With revPBE+D3, we obtain for auricupride (AuCu3) a longitudinal speed of sound of 4.55 km/s, a transverse speed of sound of 2.26 km/s and a Debye temperature of 321 K. In the lab, it shows a Debye temperature of 285 K (calorimetric, low-temperature limit).
Calculations on alpha-tungsten monocarbide with vdW-DF3-opt2 yield a longitudinal speed of sound of 7.07 km/s, a transverse speed of sound of 4.29 km/s and a Debye temperature of 644 K. In experiments on it, the longitudinal speed of sound is 6.89 km/s (ultrasonic), the transverse speed of sound is 3980 m/s and the Debye temperature is 617 K (from elastic constants, per gram-atom of alloy).
With PBE, we obtain for trigonal EuP2Zn2 [P-3m1, No. 164] a longitudinal speed of sound of 4.60 km/s, a transverse speed of sound of 2.70 km/s and a Debye temperature of 328 K.
With MS2, we obtain for orthorhombic caesium thiocyanate (CsSCN) [Pnma, No. 62] a longitudinal speed of sound of 2.46 km/s, a transverse speed of sound of 1.20 km/s and a Debye temperature of 128 K. In experiments on it, the Debye temperature is 132 K (from elastic constants, from room-temperature ultrasonic elastic constants).
With vdW-DF3-opt2, we obtain for AlB2-type CrB2 [P6/mmm] a longitudinal speed of sound of 9.89 km/s, a transverse speed of sound of 6.00 km/s and a Debye temperature of 998 K. In experiments on it, the Debye temperature is 690 K (calorimetric, low temperature, acoustic modes only convention, low-temperature heat capacity).
Calculations on hcp elemental thallium with vdW-DF-cx yield a longitudinal speed of sound of 1.97 km/s, a transverse speed of sound of 0.777 km/s and a Debye temperature of 83.0 K. When it is measured, the longitudinal speed of sound is 1630 m/s (293 K), the transverse speed of sound is 480 m/s and the Debye temperature is 96 K (hexagonal).
With rVV10, we obtain for AuBe5-type Ni5Zr a longitudinal speed of sound of 5.95 km/s, a transverse speed of sound of 3.19 km/s and a Debye temperature of 454 K. Measurements on it find a Debye temperature of 485 K (AuBe5 type).
With MS2, we obtain for half-Heusler titanium cobalt antimonide a longitudinal speed of sound of 5.94 km/s, a transverse speed of sound of 3.35 km/s and a Debye temperature of 434 K. When TiCoSb (F-43m) is measured, the longitudinal speed of sound is 5.691 km/s (half-Heusler, ceramic), the transverse speed of sound is 3.23 km/s (half-Heusler, ceramic) and the Debye temperature is 416 K (polycrystal, from elastic constants, from speeds of sound).
Calculations on chalcopyrite ZnGeAs2 [I-42d] with MS2 yield a longitudinal speed of sound of 4.90 km/s, a transverse speed of sound of 2.86 km/s and a Debye temperature of 334 K. In the lab, it shows a transverse speed of sound of 2.73 km/s and a Debye temperature of 263 K (from elastic constants).
With PBE+D3, we obtain for zinc-blende HgSe [F-43m] a longitudinal speed of sound of 2.87 km/s, a transverse speed of sound of 1.26 km/s and a Debye temperature of 134 K. In experiments on it, the Debye temperature is 152 K (zinc blende, from elastic constants).
With optB86b-vdW, we obtain for CrB-type niobium monoboride a longitudinal speed of sound of 8.45 km/s, a transverse speed of sound of 5.18 km/s and a Debye temperature of 755 K. Experimentally, NbB (Cmcm) has a Debye temperature of 566 K (0 K).
Calculations on YAG (yttrium aluminium garnet) with rVV10 yield a longitudinal speed of sound of 8.39 km/s, a transverse speed of sound of 4.86 km/s and a Debye temperature of 718 K. When Y3Al5O12 (Ia-3d) is measured, the longitudinal speed of sound is 8.56 km/s (garnet), the transverse speed of sound is 5.03 km/s (garnet, single crystal) and the Debye temperature is 747 K (garnet, from elastic constants).
With vdW-DF2, we obtain for K2NiF4-type SRO214 a longitudinal speed of sound of 6.11 km/s, a transverse speed of sound of 3.37 km/s and a Debye temperature of 456 K. When it is measured, the Debye temperature is 417 K (polycrystal, calorimetric, low-temperature limit, fit 4-12 K, relaxation calorimetry).
Calculations on tetragonal barium manganese arsenide (BaMn2As2) [I4/mmm, No. 139] with BLYP yield a longitudinal speed of sound of 3.65 km/s, a transverse speed of sound of 2.04 km/s and a Debye temperature of 231 K. Measurements on it find a Debye temperature of 246 K (tetragonal ThCr2Si2-type, calorimetric, low-temperature heat capacity).
Calculations on hexagonal dipalladium silicide (Pd2Si) [P-62m, No. 189] with rev-vdW-DF2 yield a longitudinal speed of sound of 5.22 km/s, a transverse speed of sound of 2.35 km/s and a Debye temperature of 317 K. Experiment gives Pd2Si (P-62m) a Debye temperature of 337 K (calorimetric, low-temperature specific heat).
Calculations on rock-salt rubidium bromide with PBE+D3 yield a longitudinal speed of sound of 2.61 km/s, a transverse speed of sound of 1.42 km/s and a Debye temperature of 129 K. In the lab, it shows a longitudinal speed of sound of 2.58 km/s (298 K), a transverse speed of sound of 1.382 km/s (NaCl structure, polycrystal, derived from elastic constants and density, VRH average) and a Debye temperature of 130 K (298 K, from elastic constants).
With AM05, we obtain for nickel (Ni) a longitudinal speed of sound of 6.34 km/s, a transverse speed of sound of 3.43 km/s and a Debye temperature of 517 K. Measurements on Ni (Fm-3m) find a longitudinal speed of sound of 5.6 km/s (isotropic), a transverse speed of sound of 3080 m/s (fcc) and a Debye temperature of 440 K (calorimetric).
With revPBE+D3, we obtain for Cu [Fm-3m] a longitudinal speed of sound of 5.35 km/s, a transverse speed of sound of 2.73 km/s and a Debye temperature of 400 K. As measured, Cu (Fm-3m) has a longitudinal speed of sound of 5 km/s (298 K), a transverse speed of sound of 2325 m/s (293 K) and a Debye temperature of 340 K (approximate value).
Calculations on chalcopyrite CuInSe2 [I-42d] with revPBE+D3 yield a longitudinal speed of sound of 3.92 km/s, a transverse speed of sound of 1.87 km/s and a Debye temperature of 214 K. Experiment gives it a longitudinal speed of sound of 3.77 km/s (diamond-like, literature experiment), a transverse speed of sound of 1.982 km/s (polycrystal, 295 K, ultrasonic pulse-echo) and a Debye temperature of 221.9 K (chalcopyrite).
With rev-vdW-DF2, we obtain for LaAu2Ge2 [I4/mmm] a longitudinal speed of sound of 3.53 km/s, a transverse speed of sound of 1.71 km/s and a Debye temperature of 206 K.
Calculations on spinel LiO4Ti2 with rev-vdW-DF2 yield a longitudinal speed of sound of 7.81 km/s, a transverse speed of sound of 4.29 km/s and a Debye temperature of 646 K. As measured, it has a Debye temperature of 685 K (spinel, 10 K, calorimetric, specific heat T^3 term).
With r2SCAN+rVV10, we obtain for hcp Tc [P63/mmc] a longitudinal speed of sound of 6.64 km/s, a transverse speed of sound of 3.43 km/s and a Debye temperature of 472 K. In experiments on it, the longitudinal speed of sound is 6220 m/s (hcp, polycrystal, 298 K), the transverse speed of sound is 3270 m/s (hcp, polycrystal, 298 K) and the Debye temperature is 422 K (298 K).
With vdW-DF3-opt2, we obtain for monoclinic copper germanium sulphide [Cc, No. 9] a longitudinal speed of sound of 5.23 km/s, a transverse speed of sound of 2.72 km/s and a Debye temperature of 339 K. As measured, Cu2GeS3 (Cc) has a longitudinal speed of sound of 5.66 km/s (298 K, ultrasonic) and a Debye temperature of 254 K (300 K).
With r2SCAN+D3, we obtain for alpha-aluminum(III) oxide [R-3c, No. 167] a longitudinal speed of sound of 11.0 km/s, a transverse speed of sound of 6.48 km/s and a Debye temperature of 1048 K. Experiment gives it a longitudinal speed of sound of 10.83 km/s (corundum), a transverse speed of sound of 6.12 km/s (corundum, slower of two shear branches) and a Debye temperature of 1050 K (α, approximate value).
Calculations on FeO [Fm-3m] with LDA yield a longitudinal speed of sound of 6.92 km/s, a transverse speed of sound of 3.43 km/s and a Debye temperature of 547 K. Measurements on FeO (Fm-3m) find a longitudinal speed of sound of 6.35 km/s (rock salt, polycrystal), a transverse speed of sound of 3.06 km/s (rock salt, polycrystal) and a Debye temperature of 493 K (298 K, from elastic constants).
With rVV10, we obtain for half-Heusler MnNiSb [F-43m] a longitudinal speed of sound of 4.77 km/s, a transverse speed of sound of 2.48 km/s and a Debye temperature of 318 K. Experiment gives it a Debye temperature of 312 K (bulk value, inelastic neutron scattering).
Calculations on YNi2B2C [I4/mmm] with LDA yield a longitudinal speed of sound of 7.10 km/s, a transverse speed of sound of 3.60 km/s and a Debye temperature of 547 K. In the lab, it shows a Debye temperature of 533 K (single crystal, calorimetric, relaxation calorimetry).
With MS2, we obtain for zinc-blende InP [F-43m] a longitudinal speed of sound of 4.86 km/s, a transverse speed of sound of 2.63 km/s and a Debye temperature of 293 K. When it is measured, the longitudinal speed of sound is 4.99 km/s, the transverse speed of sound is 3.1 km/s and the Debye temperature is 420 K (zincblende, 273 K, calorimetric).
Calculations on cubic barium nickel tungstate (Ba2NiWO6) [Fm-3m, No. 225] with vdW-DF2 yield a longitudinal speed of sound of 5.25 km/s, a transverse speed of sound of 2.87 km/s and a Debye temperature of 390 K.
Calculations on orthorhombic C2NiY [Amm2, No. 38] with rev-vdW-DF2 yield a longitudinal speed of sound of 7.08 km/s, a transverse speed of sound of 4.12 km/s and a Debye temperature of 589 K. Measurements on C2NiY (Cm) find a Debye temperature of 620 K (polycrystal, calorimetric, relaxation calorimetry).
With rVV10, we obtain for monoclinic lanthanum oxysulphate (La2O2(SO4)) [C2/c, No. 15] a longitudinal speed of sound of 5.54 km/s, a transverse speed of sound of 2.78 km/s and a Debye temperature of 384 K. Experimentally, it has a Debye temperature of 360 K (powder, calorimetric, common value for Y, La and Eu compounds, +/-50 K, heat-pulse calorimetry).
With BEEF-vdW, we obtain for Ca2CuO3 [Immm] a longitudinal speed of sound of 6.65 km/s, a transverse speed of sound of 3.75 km/s and a Debye temperature of 514 K. In experiments on it, the Debye temperature is 521 K (single crystal, calorimetric, heat capacity).